compound & symmetry & method & result & expt. \\
\hline
NiPd2F6 & P-31m & r2SCAN+U & largest atomic moment 1.71 μB; magnetisation 0.21 T; lead of parallel spins over the best other order -64 meV per magnetic atom & - \\
Hg$_{3}$Te$_{2}$I$_{2}$ & R32, rhombohedral & rev-vdW-DF2 & magnetic moment 0.00 μB/atom & - \\
CrVO(PO$_{4}$) & C2/c, monoclinic & r2SCAN+U & magnetic moment 0.00 μB/atom & - \\
CsTlBa$_{2}$I$_{6}$ & Pmn2$_{1}$, orthorhombic & GGA-PBE & calculated least direct gap 3.82 eV & - \\
RbFe(SO$_{4}$)$_{2}$ & C2/m, monoclinic & r²SCAN & formation energy -1.68 eV/atom & - \\
LiGdSiSe$_{4}$ & Pnma, orthorhombic & r²SCAN & volume 25.9 Å³/atom & - \\
Ni$_{2}$PdF$_{6}$ & P4$_{2}$/mnm, tetragonal & r²SCAN & formation energy -1.96 eV/atom & - \\
Sb & Im-3m & GGA-PBE & calculated band gap 0.00 eV & Sb (amorphous): band gap = 0.1 eV \\
LuNiGe & Pnma, orthorhombic & r²SCAN & shear modulus 69 GPa; Young's modulus 176 GPa & - \\
NH4MnAs3S6 & R3 & r²SCAN & calculated least direct gap 1.99 eV & band gap = 2.08 eV (optical absorption edge) \\
TlYTe2 & R-3m & HSE & volume 34.9 Å³/atom & - \\
CuMnTeO6 & P42nm & HSE & volume 10.3 Å³/atom & - \\
Y$_{2}$MgNi$_{2}$ & P4/mbm, tetragonal & r2SCAN+rVV10 & formation energy -0.30 eV/atom & - \\
Cs$_{2}$AgInI$_{6}$ double perovskite & - & r²SCAN & volume 42.2 Å³/atom & - \\
AuMo2S4Br & Pmc21 & r2SCAN+rVV10 & density 5.85 g/cm³; energy above competing phases 31 meV/atom; cohesive energy 4.44 eV/atom & - \\
SmPdGa$_{3}$ & I4mm, tetragonal & GGA-PBE & formation energy -0.69 eV/atom & - \\
LiYSiSe4 & P21 & an optimally tuned hybrid (PBE-based) & tuned share of exact exchange at short range 35.6 %; spread of the Wannier function that it's tuned on 2.33 Å² & - \\
NpNi$_{4}$Hg & F$\bar{4}$3m, cubic & r²SCAN & largest atomic moment 3.06 μB; magnetisation 0.00 T; size of the spin polarisation at Fermi level 0.0 %; lead of parallel spins over the best other order -8 meV per magnetic atom & - \\
MoSn$_{2}$ & I4/mcm, tetragonal & r²SCAN & volume 20.8 Å³/atom & - \\
YCo$_{2}$BeB$_{5}$ & Imm2, orthorhombic & GGA-PBE & formation energy -0.38 eV/atom & - \\
CaBePH & P3m1, trigonal & r2SCAN+rVV10 & volume 13.4 Å³/atom & - \\
MnCl$_{3}$ (manganese trichloride) & R$\bar{3}$, rhombohedral & r2SCAN+U & volume 22.2 Å³/atom & - \\
LaRhTl$_{2}$ & Cmcm, orthorhombic & r²SCAN & density 11.07 g/cm³; cohesive energy 3.89 eV/atom; states at Fermi level 0.45 per eV per atom & - \\
BaTi$_{2}$O$_{5}$ (BT2) & Pmmn, orthorhombic & r²SCAN & magnetic moment 0.00 μB/atom & - \\
ErIr4B4 & P2/c & GGA-PBE & formation energy -0.54 eV/atom & - \\
HgF$_{2}$ (mercury(II) fluoride) & I$\bar{4}$2d, tetragonal & r²SCAN & formation energy -1.37 eV/atom & HgF2 (Fm-3m): formation enthalpy = -405 kJ/mol (298 K) \\
Ce$_{3}$Ta$_{2}$N$_{6}$ & I4/mmm, tetragonal & r²SCAN & density 8.93 g/cm³; energy above competing phases -40 meV/atom; cohesive energy 6.77 eV/atom; states at Fermi level 0.49 per eV per atom & - \\
Sr$_{2}$CrCl$_{6}$ & C2, monoclinic & r2SCAN+U & calculated least direct gap 2.22 eV & - \\
TaB$_{2}$ (tantalum diboride) & P6$_{3}$/mmc, hexagonal & GGA-PBE & magnetic moment 0.00 μB/atom & - \\
Rb$_{2}$AgNbS$_{4}$ & Fddd, orthorhombic & r2SCAN+rVV10 & volume 28.9 Å³/atom & volume = 29.60 Å³/atom (diffraction) \\
CsLuO$_{2}$ & R$\bar{3}$m, rhombohedral & TASK & calculated band gap 3.77 eV & - \\
Rb$_{2}$BaMgBr$_{6}$ & Fm$\bar{3}$m, cubic & HSE & calculated least direct gap 5.04 eV & - \\